Formula; Symmetry; Case; Theory; Remark; Result; experiment
Al2In; P-3m1, No. 164; ε_biax = -3% in the (0001) plane; PBEsol; without LO-TO splitting; top optical phonon 253 cm-1; -
Cu2ScYO4; P-3m1, No. 164; ε_biax = -2.4% in the (0001) plane; mBJ; -; mean electron mass 1.19 m_e; -
Ga2CuNi3Hf2; P3m1, No. 156; -; PET-OMat-S (machine-learned potential); -; energy of formation -0.52 eV/atom; -
CsCdAs3O6; R3; -; LDA; -; volume 18.0 Å³/atom; -
K5CuO2Te; P4/mmm; -; SevenNet-0 (machine-learned potential); -; "elastic constant C44 4.95 GPa; Poisson's ratio (Hill average) 0.313; longitudinal speed of sound in a polycrystal 3.474 km/s; transverse speed of sound in a polycrystal 1.812 km/s; elastic Debye temperature 194.8 K"; -
AsNS2F6; C2/m; at 4 GPa; rev-vdW-DF2; -; calculated smallest direct gap 2.054 eV; -
CdSrS2O8; R-3, No. 148; -; r2SCAN; -; "shear modulus (Hill average) 31.21 GPa; Young's modulus (Hill average) 80.77 GPa; elastic constant C11 115.3 GPa; elastic constant C12 52.97 GPa; elastic constant C13 46.90 GPa"; -
Al2NiIr2CrTi2; P-4m2, No. 115; -; r2SCAN; doubtful; bulk modulus 196 GPa; -
Y2CoNi; P4/mmm; -; r2SCAN+SOC; -; net moment 0.18 μB/atom; -
epsilon-triiron nitride; -; -; PBEsol; -; volume 9.7 Å³/atom; volume 10.58 Å³/atom (diffraction)
In2RbCsBr4; C2, No. 5; C2 ordering, 100% unlike pairs; r2SCAN; -; calculated band gap 2.49 eV; -
Sr2Mo2CP2; C2/m; -; MGGAC; -; density of states within about 0.2 eV of the Fermi level 0.635 states/eV per atom; -
PtNi2CuRu4; P4mm; -; MACE-MPA-0 (machine-learned potential); -; "shear modulus (Hill average) 105.8 GPa; Young's modulus (Hill average) 278.7 GPa; elastic constant C11 390.5 GPa; elastic constant C12 175.4 GPa; elastic constant C13 210.7 GPa; elastic constant C33 316.8 GPa"; -
C4H5F2NO2; P2_1/c, No. 14; -; r2SCAN+D3(BJ); -; "shortest distance from C to its first shell of neighbours 1.087 Å; longest distance from C to its first shell of neighbours 1.506 Å"; -
SrNaSb; P6_3/mmc, No. 194; +1% uniaxial deformation along [1-100], cell otherwise fixed; AM05; -; calculated band gap 0.00 eV; -
wurtzite zinc monoxide; -; -; PBEsol; -; mean electron mass 0.13 m_e; electron mass 0.24 mₑ